DFT results

Task: estimate the r²SCAN result for tetragonal intermetallic Ti3Ni4 (I4/mmm) (on the lattice of Ti3Pd4).
Answer: C33 23.99 GPa, C44 43.39 GPa, Poisson's ratio (Voigt–Reuss–Hill average) -0.132, isotropic aggregate VP 3.261 km/s, vt (polycrystal) 2.437 km/s and Debye temperature derived from elastic moduli 312.6 K

Q: What does LDA give for Ga2Si2O7 (C2/m)?
A: The calculated electronic band gap is 3.6 eV.

Q: What does rSCAN give for tetragonal intermetallic PtNi4Al5 (P4/m)?
A: The DOS near EF (about ±0.2 eV) is 0.385 states/eV per atom.

Q: What does r²SCAN-L give for γ-FeSi2?
A: The average volume per atom is 13 Å³ per atom.
In the lab, FeSi2 (P4/mmm) shows a volume of 12.88 Å³/atom (diffraction).

Q: What does r²SCAN+SOC give for Fe2NiPt (P4/mmm)?
A: The net magnetization is 1.7 μ_B/atom.

Task: estimate the r²SCAN result for WC-type NbN.
Answer: DOS near EF (about ±0.2 eV) 0.089 states/eV per atom

Task: estimate the BLYP result for tetragonal intermetallic Sc3Li4 (I4/mmm).
Answer: DOS near EF (about ±0.2 eV) 1.161 states/eV per atom

Q: What does PBEsol give for tetragonal TiKF2Cl2 (P4/mmm)?
A: The ΔHf is -2.5 eV per atom.

Task: estimate the LDA result for monoclinic ordered Ba0.5Ca0.5Al2O4 (Pm).
Answer: calculated electronic band gap 4.2 eV

Q: What does rVV10 give for Na2OsCl6 (R-3) (-1.5% biaxial strain in the (0001) plane, other dimensions held) (remark: doubtful)?
A: The calculated electronic band gap is 0.0 eV.

Task: estimate the r²SCAN result for Hf3Rh5 (Pbam).
Answer: DOS near EF (about ±0.4 eV) 0.440 states/eV per atom, G_VRH 70.97 GPa, E_Hill 191.3 GPa, Poisson's ratio (Voigt–Reuss–Hill average) 0.347, isotropic aggregate VP 4.739 km/s and vt (polycrystal) 2.291 km/s

Task: estimate the LDA result for akimotoite (MgSiO3) (R-3).
Answer: 50th-percentile optical transition energy 12.98 eV